| crystal | space group | case | observed | method | remark | result |
|---|---|---|---|---|---|---|
| Ni | Fm-3m | - | saturation moment per atom 0.6 μB (bulk value) | PBEsol | - | net magnetic moment 0.6 μB per atom |
| W3ReS8 | Pmm2 | +2.4% uniaxial strain along [001], other dimensions held | - | PBE+D3(BJ) | - | mean distance to the nearest neighbour 2.402 Å; shortest distance from S to its first shell of neighbours 2.380 Å; longest distance from S to its first shell of neighbours 2.460 Å |
| FeLi2P2S6 | P312, #149 | +0.5% equibiaxial strain in (0001) | - | PBEsol | - | largest spin moment on one atom 3.227 μB; energy relative to the unstrained cell 0.322 meV/atom; mean in-plane stress, positive in tension 0.674 GPa |
| vanadium aluminum oxide VAlO3 | R-3, #148 | - | - | optB86b-vdW | doubtful: the average over energy may be far from the value at the Fermi level itself, and can even change the other way | density of states within about 0.2 eV of the Fermi level 0.535 states/eV per atom |
| tantalum niobium vanadium oxide Ta2NbVO10 | Pm, #6 | -2.4% equibiaxial strain in (001) | - | r2SCAN | - | hole mass (harmonic mean over directions) 2.346 m_e; energy relative to the unstrained cell 15.00 meV/atom; mean in-plane stress, positive in tension -7.796 GPa |
| rock-salt NiO | - | +1.5% (001) biaxial strain, out-of-plane dimension fixed | unstrained NiO (Fm-3m): ordered moment 1.8 μB (for Ni, antiferromagnetic) | rev-vdW-DF2 | not the ground state | density of states within about 0.2 eV of the Fermi level 0.808 states/eV per atom; mean Fermi velocity 3.243 10⁵ m/s; spin polarisation near the Fermi level -12.20 %; largest spin moment on one atom 1.210 μB; energy relative to the unstrained cell 3.755 meV/atom; mean in-plane stress, positive in tension 4.890 GPa |
| orthorhombic GeS | Pnma, #62 | - | - | r2SCAN+rVV10 | - | lowest optical phonon at the zone centre (negative if imaginary) 52.89 cm⁻¹ |
| indium gallium aluminum antimonide InGaAl2Sb4 | Pmm2, #25 | - | - | LDA | - | bulk modulus 54 GPa |
| indium aluminum antimonide InAlSb2 | P3m1, #156 | - | - | PET-OMAD-S (machine-learned potential) | - | formation energy -0.1 eV per atom |
| Ba2GeS6V | P-3m1, #164 | - | - | PBEsol | - | density 4.486 g/cm³; mean distance to the nearest neighbour 2.573 Å; lattice constant a 6.637 Å; lattice constant c 5.730 Å; mean distance from the Ge site to its 6 nearest neighbours 2.386 Å |
| WMo3S3Se5 | Pm | - | - | PBE+D3(BJ) | - | lattice constant a 5.591 Å; lattice constant b 3.231 Å; lattice constant c 12.55 Å; density 7.051 g/cm³; mean distance to the nearest neighbour 2.453 Å; β of the conventional cell 90.45 ° |
| YLuSi2O7 | C2/c | - | - | WC | - | calculated band gap 4.7 eV |
| Mo2SeTe3 | P-6m2, #187 | - | - | rev-vdW-DF2 | - | hole mass (harmonic mean over directions) 1.473 m_e |
| MgSiN2 | P3m1 | - | MgSiN2 (wurtzite-derived orthorhombic, Pna21): highest zone-centre phonon 1026 cm⁻¹ (powder, Raman) | PBEsol | without LO-TO splitting | highest zone-center phonon frequency 1039 cm⁻¹ |
| GeN4Si2 | I-42d, #122 | - | - | r2SCAN | - | lowest optical phonon at the zone centre (negative if imaginary) 211.9 cm⁻¹; mean electronic relative permittivity 4.676; long-wavelength refractive index (mean over directions) 2.163; birefringence (extraordinary less ordinary index) 0.002 |
| KLiNb2O6 | R32 | at 6 GPa | - | PBE | - | volume 12 Å³ per atom |